DFT results

With DFT-PBEsol, we obtain for BeCu2GeTe4 [I-42m] a DOS near E_F (about ±0.2 eV) of 0.176 states/eV per atom, a Hill shear modulus of 26.03 GPa, a VRH-averaged elastic modulus E of 67.98 GPa, a stiffness matrix element C11 of 81.11 GPa, a stiffness matrix element C12 of 45.33 GPa and a stiffness matrix element C13 of 47.51 GPa. Calculations on Sr2ScO3Cl [P4/nmm] (+3% axial strain in the [110] direction) with DFT-r2SCAN yield an average transverse strain of -0.682 %. Calculations on CoNiAl2 [Cm] with optB88-vdW yield a mean atomic volume of 12.3 Å^3/atom. With DFT-r2SCAN, we obtain for HfNi [P4/nmm] (remark: without LO-TO splitting) a highest-frequency Γ mode without LO–TO splitting of 184 cm-1. With DFT-r2SCAN, we obtain for Na3InP2 [Ibam] (-3% biaxial strain parallel to (001)) a longest Na bond length in the first coordination shell of 3.523 Å and a relative change in the (001) interplanar spacing of 2.657 %. With PET-OMat-S (machine-learned potential), we obtain for CaSn3Se4 [Cmmm] a min. optical phonon freq. at Γ (imag. as negative) of -27.05 cm-1. Calculations on RbNa2OCl [P4/mbm] with PBEsol+D3(BJ) yield a ΔH_f of -1.64 eV/atom. Calculations on InGaAl2N4 [P-42m] (+1% biaxial strain in the (001) plane) with DFT-PBEsol yield an energy relative to the unstrained structure of 1.602 meV per atom and a mean biaxial stress (tension positive) of 2.199 GPa. With GLLB-SC, we obtain for SrGaAs [P3m1] a directional harmonic mean hole mass ⟨1/m_h*⟩⁻¹ of 0.296 m_e. Calculations on Ba3SrNb2O9 [P-3m1] with SCAN0 yield a calculated E_g (direct) of 5.672 eV. With DFT-PBEsol, we obtain for ScInN2 [R-3m] (+1.6% biaxial strain parallel to (0001)) a mean atomic volume of 12.1 Å^3/atom. Calculations on AlSbO2 [C2/m] with TM yield a mean atomic volume of 12.7 Å^3/atom. Calculations on ZrGa2Si [P4/mmm] with DFT-r2SCAN (remark: doubtful: it relaxed to a cell whose proportions differ from the given one's by over 8%) yield a ΔH_f of -0.33 eV/atom. Calculations on ZnS (zinc monosulfide) [P3m1] with DFT-r2SCAN (remark: without LO-TO splitting) yield a highest-frequency Γ mode without LO–TO splitting of 342 cm-1. Experimentally, ZnS (F-43m) has a highest zone-centre phonon of 277 cm⁻¹ (Raman scattering at room temperature). Calculations on LiAlSe2 (lithium aluminum diselenide) [I4/mcm] with optB88-vdW yield a directional harmonic mean hole mass ⟨1/m_h*⟩⁻¹ of 0.726 m_e. Calculations on Y2AgGe [Amm2] with MS-PBEl yield a ΔH_f of -0.68 eV/atom. With PET-OMAD-S (machine-learned potential), we obtain for AgInGa4S4Se4 [P-42m] (+0.75% shear strain between [110] and [001]) (remark: without LO-TO splitting) a highest-frequency Γ mode without LO–TO splitting of 328 cm-1. Calculations on CsKRbBiF6 [R3] with HSE06+BSE yield a binding energy E_bind of the lowest momentum-direct exciton of 2.005 eV, a photon energy of the first optically allowed exciton resonance of 4.354 eV and a refractive index n at 589 nm with electron-hole interaction of 1.641. Calculations on V2TaWGe8 [P-1] with DFT-r2SCAN yield a DOS near E_F (about ±0.4 eV) of 0.340 states/eV per atom, a maximum zone-centre vibrational frequency of the computational cell of 266.5 cm-1 and an enthalpy of mixing ΔH_mix from the C2/m end members VTaGe4 and VWGe4 of -1.115 meV per atom. With rVV10, we obtain for HfZrSnS6 [R3] (1 GPa) a mean atomic volume of 22.7 Å^3/atom. With DFT-r2SCAN, we obtain for LaZrCo2Ge2 [P-3m1] a ΔH_f of -0.62 eV/atom. Calculations on Y2ZrP3 [Fmmm] with DFT-HSE06 yield a calculated E_g of 0.00 eV. Calculations on BaMg5P4 [P-3m1] (+0.75% axial strain in the [1-100] direction) with DFT-PBEsol yield a mean atomic volume of 21.8 Å^3/atom. Calculations on HfV2S3Se3 [P3m1] with rVV10 yield a magnetic moment per atom of 0.23 μB/atom. Calculations on MnPtBr6 [R-3] with HISS yield an electron effective mass of 1.34 m_e. Calculations on m-lanthanum orthoniobate (+1.6% axial strain in the [001] direction) with DFT-r2SCAN yield a min. optical phonon freq. at Γ (imag. as negative) of 90.48 cm-1, an average high-frequency dielectric constant of 4.354 and a directionally averaged long-wavelength refractive index of 2.087. Experiment gives unstrained LaNbO4 (C2/c) a refractive index of 2.2 (at 589 nm, greatest principal value). Calculations on CaPb2SnTe4 [P2/m] with DFT-r2SCAN yield a mean atomic volume of 33.8 Å^3/atom. With r²SCAN+D3(BJ), we obtain for LiAlO2 [I-42d] a mean atomic volume of 9.9 Å^3/atom. As measured, LiAlO2 (P41212) has a volume of 10.43 Å³/atom (345 K, diffraction). With DFT (LDA), we obtain for Ca4MgTe3S2 [Imm2] a mean atomic volume of 26.1 Å^3/atom. Calculations on Zr2CoIr3In2 [C222] (+1% biaxial strain parallel to (010)) with DFT-r2SCAN yield a min. optical phonon freq. at Γ (imag. as negative) of 48.41 cm-1. With DFT-PBEsol, we obtain for CsLiSe [P4/nmm] a static dielectric constant of 9.2. Calculations on Cs2PbF6 [P-3m1] with PBE0 (remark: without LO-TO splitting) yield a highest-frequency Γ mode without LO–TO splitting of 517 cm-1.